Computed values

rhombohedral Co7Fe (#166) was studied in DFT (r2SCAN), where its ρ_calc equals 8.97 g/cm^3, its ΔE vs. competing phases equals 74 meV per atom, its cohesive energy equals 4.70 eV per atom and its D(EF) equals 0.70 per eV per atom. Within r2SCAN+rVV10, tetragonal BrNU (#139) (remark: the magnetic order is undecided) is found to have a total magnetic moment per atom of 0.67 μ_B/atom. Within DFT (r2SCAN), trigonal B2Na3Nb3O12 (#157) is found to have a volume per atom of 13.0 Å³ per atom. cubic Br3FeRb (#221) was studied in a study of an altermagnet's splitting in HSE06 (with r2SCAN's k-mesh correction) (remark: from a coarse k-mesh), where its mean altermagnetic spin-splitting energy calculated with the HSE06 hybrid functional equals 0.034 eV. monoclinic Ag3F6Mn (#12) was studied in r2SCAN+U, where its formation energy equals -1.76 eV per atom. Within DFT (r2SCAN), triclinic F7KMgNi (#2) is found to have a ρ_calc of 3.40 g/cm^3, a ΔE vs. competing phases of 59 meV per atom and a cohesive energy of 3.98 eV per atom. Within hybrid DFT (HSE06), K2HgBr4 (Pbam) is found to have a computed Eg (direct) of 3.18 eV. Within r2SCAN+rVV10, KPd2Br5 (C2/c) is found to have a volume per atom of 28.1 Å³ per atom. Within DFT (r2SCAN), orthorhombic CrFe2Ge2Sn (#38) is found to have a volume per atom of 16.2 Å³ per atom. hexagonal CsF3Xe (#194) was studied in r2SCANh, where its computed E_gap equals 2.56 eV. Within DFT (r2SCAN), tetragonal Al3MoTi4 (#139) is found to have a volume per atom of 15.9 Å³ per atom. CsMnVF6 (Imma) was studied in DFT (r2SCAN), where its formation energy equals -3.17 eV per atom. Within hybrid DFT (HSE06), triclinic Br6PdSe2 (#2) is found to have a computed Eg (direct) of 2.33 eV. monoclinic AgCuTe2Tl2 (#11) was studied in r2SCAN+rVV10, where its total magnetic moment per atom equals 0.00 μ_B/atom. Within DFT (r2SCAN), tetragonal BeCu2O3 (#115) is found to have a current spin polarization along the optimal direction of 0.0 %, a maximum altermagnetic splitting ΔE_max of 0.00 eV, a mean altermagnetic band splitting of 0.000 eV and an altermagnetic (AM) stabilisation energy ΔE = min(E_non-AM) − min(EAM) of -3.1 meV per magnetic atom. Within r2SCAN+rVV10, orthorhombic CsF3Pb (#62) is found to have a volume per atom of 21.8 Å³ per atom. Experimentally, CsF3Pb (Pm-3m) has a volume of 22.12 Å³/atom (diffraction).